First-principles data

Compound; Symmetry; Functional; Result; expt.
TlCaTeI; No. 160; r²SCAN+rVV10 shifted to the HSE06 gap; "refractive index extrapolated to infinite wavelength 2.45; high-frequency dielectric constant ε∞ 6.00; n(589 nm) 2.66; Δn(λ → ∞) 0.049; birefringence Δn at 589 nm 0.053; Abbe number (νd) 8.7"; -
PbLu2Se4; No. 62; r²SCAN+rVV10 shifted to the HSE06 gap; "refractive index extrapolated to infinite wavelength 2.85; high-frequency dielectric constant ε∞ 8.12; n(589 nm) 3.13; Δn(λ → ∞) 0.022; birefringence Δn at 589 nm 0.019; direct-transition absorption onset at α = 1 × 10⁴ cm⁻¹ 2.93 eV"; -
K3La3HfS8; No. 166; r²SCAN+rVV10 shifted to the HSE06 gap; "refractive index extrapolated to infinite wavelength 2.18; high-frequency dielectric constant ε∞ 4.75; n(589 nm) 2.30; Δn(λ → ∞) 0.166; birefringence Δn at 589 nm 0.212; Abbe number (νd) 12"; -
K5ClF4; No. 166; r²SCAN shifted to the HSE06 gap; "refractive index extrapolated to infinite wavelength 1.45; high-frequency dielectric constant ε∞ 2.10; n(589 nm) 1.46; Δn(λ → ∞) 0.009; birefringence Δn at 589 nm 0.010; Abbe number (νd) 72"; -
TlIn3Br8; C2/m; r²SCAN+rVV10 shifted to the HSE06 gap; "refractive index extrapolated to infinite wavelength 1.95; high-frequency dielectric constant ε∞ 3.78; n(589 nm) 2.02; Δn(λ → ∞) 0.070; birefringence Δn at 589 nm 0.082; Abbe number (νd) 16"; -
Ho(OH)2Cl; No. 11; r²SCAN+rVV10 shifted to the HSE06 gap; "refractive index extrapolated to infinite wavelength 1.81; high-frequency dielectric constant ε∞ 3.27; n(589 nm) 1.83; Δn(λ → ∞) 0.062; birefringence Δn at 589 nm 0.064; Abbe number (νd) 55"; -
NaLiCa2Cl6; R3; r²SCAN+rVV10 shifted to the HSE06 gap; "refractive index extrapolated to infinite wavelength 1.66; high-frequency dielectric constant ε∞ 2.76; n(589 nm) 1.68; Δn(λ → ∞) 0.005; birefringence Δn at 589 nm 0.006; Abbe number (νd) 47"; -
Pr(HF)(BF4)2F; No. 11; r²SCAN shifted to the HSE06 gap; "refractive index extrapolated to infinite wavelength 1.39; high-frequency dielectric constant ε∞ 1.94; n(589 nm) 1.40; Δn(λ → ∞) 0.009; birefringence Δn at 589 nm 0.009; Abbe number (νd) 120"; -
NpHO; R-3m; r²SCAN shifted to the HSE06 gap; "refractive index extrapolated to infinite wavelength 2.66; high-frequency dielectric constant ε∞ 7.08; n(589 nm) 3.79; Δn(λ → ∞) 0.204; birefringence Δn at 589 nm 0.678; direct-transition absorption onset at α = 1 × 10⁴ cm⁻¹ 1.92 eV"; -
C14H11ErN2O11; No. 2; r²SCAN+rVV10 shifted to the HSE06 gap; "refractive index extrapolated to infinite wavelength 1.80; high-frequency dielectric constant ε∞ 3.24; n(589 nm) 1.86; Δn(λ → ∞) 0.411; birefringence Δn at 589 nm 0.471; Abbe number (νd) 18"; -
selenium(I) chloride (Se2Cl2); No. 14; r²SCAN+rVV10 shifted to the HSE06 gap; "refractive index extrapolated to infinite wavelength 2.16; high-frequency dielectric constant ε∞ 4.65; n(589 nm) 2.29; Δn(λ → ∞) 0.390; birefringence Δn at 589 nm 0.494; Abbe number (νd) 10"; -
Ba2MgGe2O7; P-421m; r²SCAN shifted to the HSE06 gap; "refractive index extrapolated to infinite wavelength 1.71; high-frequency dielectric constant ε∞ 2.92; n(589 nm) 1.73; Δn(λ → ∞) 0.037; birefringence Δn at 589 nm 0.039; Abbe number (νd) 50"; -
BiGeSbO6; No. 149; r²SCAN shifted to the HSE06 gap with spin–orbit coupling; "refractive index extrapolated to infinite wavelength 2.14; high-frequency dielectric constant ε∞ 4.57; n(589 nm) 2.22; Δn(λ → ∞) 0.014; birefringence Δn at 589 nm 0.022; Abbe number (νd) 19"; -
Rb3NpF6; No. 5; r²SCAN shifted to the HSE06 gap; "refractive index extrapolated to infinite wavelength 1.46; high-frequency dielectric constant ε∞ 2.14; n(589 nm) 1.48; Δn(λ → ∞) 0.018; birefringence Δn at 589 nm 0.023; direct-transition absorption onset at α = 1 × 10⁴ cm⁻¹ 4.41 eV"; -
KLiBeH4; P21/m; r²SCAN shifted to the HSE06 gap; "refractive index extrapolated to infinite wavelength 1.67; high-frequency dielectric constant ε∞ 2.79; n(589 nm) 1.70; Δn(λ → ∞) 0.022; birefringence Δn at 589 nm 0.025; Abbe number (νd) 32"; -
KCr2Cl6; P-31m; r²SCAN+U+rVV10 shifted to the HSE06 gap; "refractive index extrapolated to infinite wavelength 2.45; high-frequency dielectric constant ε∞ 6.00; n(589 nm) 1.83; Δn(λ → ∞) 1.536; birefringence Δn at 589 nm 0.255; direct-transition absorption onset at α = 1 × 10⁴ cm⁻¹ 0.59 eV"; -
CoPtF6; R-3; r²SCAN+U shifted to the HSE06 gap; "refractive index extrapolated to infinite wavelength 1.80; high-frequency dielectric constant ε∞ 3.26; n(589 nm) 1.86; Δn(λ → ∞) 0.033; birefringence Δn at 589 nm 0.046; Abbe number (νd) 17"; -
KNa2PbF8; P2/m; r²SCAN shifted to the HSE06 gap; "refractive index extrapolated to infinite wavelength 1.43; high-frequency dielectric constant ε∞ 2.06; n(589 nm) 1.45; Δn(λ → ∞) 0.123; birefringence Δn at 589 nm 0.143; Abbe number (νd) 37"; -
AgCrTiS4; No. 8; r²SCAN shifted to the HSE06 gap; "refractive index extrapolated to infinite wavelength 3.43; high-frequency dielectric constant ε∞ 11.7; n(589 nm) 3.59; Δn(λ → ∞) 0.359; birefringence Δn at 589 nm 0.949; direct-transition absorption onset at α = 1 × 10⁴ cm⁻¹ 1.16 eV"; -
Rb4U3Si4O17; No. 12; r²SCAN+U shifted to the HSE06 gap; "refractive index extrapolated to infinite wavelength 1.73; high-frequency dielectric constant ε∞ 2.98; n(589 nm) 1.77; Δn(λ → ∞) 0.138; birefringence Δn at 589 nm 0.205; direct-transition absorption onset at α = 1 × 10⁴ cm⁻¹ 2.78 eV"; -
CsEuBi; No. 129; r²SCAN+rVV10 shifted to the HSE06 gap; "refractive index extrapolated to infinite wavelength 2.56; high-frequency dielectric constant ε∞ 6.56; n(589 nm) 2.62; Δn(λ → ∞) 0.089; birefringence Δn at 589 nm 0.069; direct-transition absorption onset at α = 1 × 10⁴ cm⁻¹ 1.50 eV"; -
C16H10BrNO3; No. 2; r²SCAN+rVV10 shifted to the HSE06 gap; "refractive index extrapolated to infinite wavelength 1.93; high-frequency dielectric constant ε∞ 3.71; n(589 nm) 2.04; Δn(λ → ∞) 0.625; birefringence Δn at 589 nm 0.787; Abbe number (νd) 7.9"; -
K3H2I; No. 164; r²SCAN shifted to the HSE06 gap with spin–orbit coupling; "refractive index extrapolated to infinite wavelength 1.67; high-frequency dielectric constant ε∞ 2.79; n(589 nm) 1.72; Δn(λ → ∞) 0.024; birefringence Δn at 589 nm 0.027; Abbe number (νd) 21"; -
Gd6ZnSi2S14; No. 143; r²SCAN shifted to the HSE06 gap; "refractive index extrapolated to infinite wavelength 2.55; high-frequency dielectric constant ε∞ 6.51; n(589 nm) 2.70; Δn(λ → ∞) 0.009; birefringence Δn at 589 nm 0.013; Abbe number (νd) 13"; -
Li2CoAlO4; C2/m; r²SCAN+U shifted to the HSE06 gap; "refractive index extrapolated to infinite wavelength 1.95; high-frequency dielectric constant ε∞ 3.80; n(589 nm) 2.00; Δn(λ → ∞) 0.134; birefringence Δn at 589 nm 0.152; Abbe number (νd) 28"; -
C18H13Cl2NO2; P-1; r²SCAN+rVV10 shifted to the HSE06 gap; "refractive index extrapolated to infinite wavelength 1.84; high-frequency dielectric constant ε∞ 3.38; n(589 nm) 1.91; Δn(λ → ∞) 0.376; birefringence Δn at 589 nm 0.449; Abbe number (νd) 14"; -
DyZn3P3; No. 194; r²SCAN shifted to the HSE06 gap; "refractive index extrapolated to infinite wavelength 3.32; high-frequency dielectric constant ε∞ 11.0; n(589 nm) 4.10; Δn(λ → ∞) 0.038; birefringence Δn at 589 nm 0.037; direct-transition absorption onset at α = 1 × 10⁴ cm⁻¹ 2.08 eV"; -
C10H20MoN2O2; No. 2; r²SCAN+rVV10 shifted to the HSE06 gap; "refractive index extrapolated to infinite wavelength 1.83; high-frequency dielectric constant ε∞ 3.35; n(589 nm) 1.91; Δn(λ → ∞) 0.288; birefringence Δn at 589 nm 0.347; Abbe number (νd) 11"; -
FrMgAlF6; No. 74; r²SCAN shifted to the HSE06 gap; "refractive index extrapolated to infinite wavelength 1.47; high-frequency dielectric constant ε∞ 2.15; n(589 nm) 1.47; Δn(λ → ∞) 0.003; birefringence Δn at 589 nm 0.003; Abbe number (νd) 110"; -
BiFeO3; Pm; r²SCAN+U shifted to the HSE06 gap; "refractive index extrapolated to infinite wavelength 2.33; high-frequency dielectric constant ε∞ 5.44; n(589 nm) 2.44; Δn(λ → ∞) 0.133; birefringence Δn at 589 nm 0.164; Abbe number (νd) 16"; "BiFeO3 (R3c): refractive index = 2.6 (film, at 635 nm, approximate, on quartz, grown at 700 °C, transmission); BiFeO3 (R3c): size of the birefringence = 0.34 (at 550 nm, optically negative, 297 K, retardation measured on an oblique cut)"
Rb2KAgF6; No. 87; r²SCAN shifted to the HSE06 gap; "refractive index extrapolated to infinite wavelength 1.57; high-frequency dielectric constant ε∞ 2.48; n(589 nm) 1.62; Δn(λ → ∞) 0.008; birefringence Δn at 589 nm 0.013; Abbe number (νd) 15"; -
C24H40N2O4; No. 2; r²SCAN+rVV10 shifted to the HSE06 gap; "refractive index extrapolated to infinite wavelength 1.64; high-frequency dielectric constant ε∞ 2.69; n(589 nm) 1.66; Δn(λ → ∞) 0.147; birefringence Δn at 589 nm 0.167; Abbe number (νd) 40"; -